{"formula": "BiAgF4", "sg": "Cmmm", "xc": "SevenNet-l3i5 (machine-learned potential)", "volume [Å³ per atom]": 19.3}
{"formula": "Zn2Au", "sg": "Fm-3m", "xc": "PBE", "volume [Å³ per atom]": 19.0}
{"formula": "spinel Co3O4", "xc": "LDA", "magnetic moment [μB per atom]": 0.00}
{"formula": "KLi2AuO2", "sg": "Imm2", "xc": "MACE-MPA-0 (machine-learned potential)", "remark": "without LO-TO splitting", "highest zone-center phonon [cm⁻¹]": 724}
{"formula": "MoWN2", "sg": "P3m1", "xc": "PBE", "density of states within about 0.2 eV of the Fermi level [states/eV per atom]": 0.675, "shear modulus (Hill average) [GPa]": 74.54, "Young's modulus (Hill average) [GPa]": 205.3, "elastic constant C11 [GPa]": 347.6, "elastic constant C12 [GPa]": 189.8, "elastic constant C13 [GPa]": 233.1}
{"formula": "GeSi2O6", "sg": "C222", "case": "(001)-plane biaxial strain: +3%", "xc": "MACE-MPA-0+D3(BJ) (machine-learned potential)", "volume [Å³ per atom]": 14.9}
{"formula": "BaNa4N2", "sg": "I41/amd", "case": "external pressure of 2 GPa", "xc": "PET-OMat-S+D3(BJ) (machine-learned potential)", "volume [Å³ per atom]": 20.4}
{"formula": "cubic perovskite PbBaO3", "xc": "AM05", "remark": "doubtful: it includes the strain energy of another functional's geometry", "formation energy [eV per atom]": -1.67}
{"formula": "LiVS2", "sg": "P-3m1", "xc": "PBE", "remark": "not the ground state", "formation energy [eV per atom]": -1.11}
{"formula": "FeSi-type RuSi", "expt.": "band gap = 0.31 eV (activated resistivity)", "xc": "revPBE", "theoretical band gap [eV]": 0.22}
{"formula": "SiGe", "sg": "Pmma", "case": "(100)-plane biaxial strain: +1.2%", "xc": "PET-MAD-S 1.6 (machine-learned potential)", "energy relative to the unstrained cell [meV/atom]": 3.011, "mean in-plane stress, positive in tension [GPa]": 1.886}
{"formula": "anatase HfO2", "sg": "I41/amd", "expt.": "HfO2 (monoclinic, P21/c): formation enthalpy = -1113 kJ/mol, or -3.8457 eV/atom (298 K)", "xc": "SCAN", "remark": "doubtful: it includes the strain energy of another functional's geometry", "formation energy [eV per atom]": -3.89}
{"formula": "YVO2Se2", "sg": "P-4m2", "case": "at 6 GPa", "xc": "PBE", "lattice constant a [Å]": 3.557, "lattice constant c [Å]": 8.515, "density [g/cm³]": 5.084, "mean distance to the nearest neighbour [Å]": 2.218, "shortest distance from O to its first shell of neighbours [Å]": 2.125, "longest distance from O to its first shell of neighbours [Å]": 2.125}
{"formula": "Zn3CdO4", "sg": "Amm2", "case": "(001)-plane biaxial strain: -1%", "xc": "PBE", "remark": "doubtful: the gap is so narrow that the bands may be inverted", "hole mass (harmonic mean over directions) [m_e]": 0.159}
{"formula": "4H-Au", "sg": "P63/mmc", "expt.": "Au (Fm-3m): volume = 16.96 Å³/atom (diffraction)", "xc": "PBEsol", "volume [Å³ per atom]": 17.0}
{"formula": "CoMoSi", "sg": "F-43m", "xc": "PBE", "remark": "without LO-TO splitting", "highest zone-center phonon [cm⁻¹]": 318}
{"formula": "HgCd5S6", "sg": "P3m1", "case": "shear strain of +1.12% between the [0001] and [11-20] directions", "xc": "PBEsol", "theoretical smallest direct gap [eV]": 0.607}
{"formula": "ZrSi3C2Ge2", "sg": "P3m1", "xc": "rVV10", "volume [Å³ per atom]": 15.7}
{"formula": "CdRbF3", "sg": "Pm-3m", "case": "(110)-plane biaxial strain: -0.75%", "xc": "PBE", "theoretical smallest direct gap [eV]": 4.399}
{"formula": "SnKS2", "sg": "R-3m", "case": "ε_[0001] = +2%, uniaxial", "xc": "PBEsol", "density of states within about 0.2 eV of the Fermi level [states/eV per atom]": 0.719, "mean Fermi velocity [10⁵ m/s]": 2.567, "energy relative to the unstrained cell [meV/atom]": 1.576, "uniaxial stress, positive in tension [GPa]": 1.072}
{"formula": "CuPt-ordered Ga2PAs", "xc": "PET-OMat-S+D3(BJ) (machine-learned potential)", "lowest optical phonon at the zone centre (negative if imaginary) [cm⁻¹]": 62.57}
{"formula": "Co7Fe", "sg": "Cmm2", "case": "ε_[010] = +1%, uniaxial", "xc": "MACE-MPA-0 (machine-learned potential)", "energy relative to the unstrained cell [meV/atom]": 1.038, "uniaxial stress, positive in tension [GPa]": 2.994}
{"formula": "ScVPSb", "sg": "P63mc", "case": "at 20 GPa", "xc": "LDA", "remark": "doubtful", "density of states within about 0.2 eV of the Fermi level [states/eV per atom]": 0.242}
{"formula": "GaAlAg2Se4", "sg": "Aem2", "xc": "PBE", "remark": "doubtful", "density of states within about 0.4 eV of the Fermi level [states/eV per atom]": 0.031}
{"formula": "cubic CdF2", "expt.": "smallest direct gap = 8.4 eV", "xc": "GW (G₀W₀@PBE)", "theoretical smallest direct gap [eV]": 5.930}
{"formula": "NbSe2Br2", "sg": "C2/m", "case": "+3.6% biaxial strain in the (001) plane", "xc": "PBE", "remark": "doubtful", "hole mass (harmonic mean over directions) [m_e]": 1.476}
{"formula": "Zn4MgO8", "sg": "F-43m", "case": "constrained to the MgMn4O8 lattice", "xc": "revPBE", "remark": "doubtful", "density of states within about 0.4 eV of the Fermi level [states/eV per atom]": 1.138}
{"formula": "14H-SiC", "sg": "P3m1", "case": "+1.5% biaxial strain in the (10-10) plane", "xc": "Vashishta (force field)", "energy relative to the unstrained cell [meV/atom]": 6.337, "mean in-plane stress, positive in tension [GPa]": 6.329}
{"formula": "NbW2Hf2N5", "sg": "Cm", "xc": "PBEsol", "theoretical band gap [eV]": 0.00}
{"formula": "Zr2NbSiO8", "sg": "P-4m2", "xc": "PBE", "theoretical band gap [eV]": 0.00}
{"formula": "Zr2NO", "sg": "R-3m", "case": "external pressure of 5 GPa", "xc": "PBEsol", "lattice constant a [Å]": 3.195, "lattice constant c [Å]": 15.72, "density [g/cm³]": 7.613, "mean distance to the nearest neighbour [Å]": 2.240, "shortest distance from O to its first shell of neighbours [Å]": 2.311, "longest distance from O to its first shell of neighbours [Å]": 2.311}
{"formula": "ZrHfO4", "sg": "P-4m2", "case": "+3.6% biaxial strain parallel to (001), zero out-of-plane strain", "xc": "MACE-MPA-0+D3(BJ) (machine-learned potential)", "lowest optical phonon at the zone centre (negative if imaginary) [cm⁻¹]": -81.10}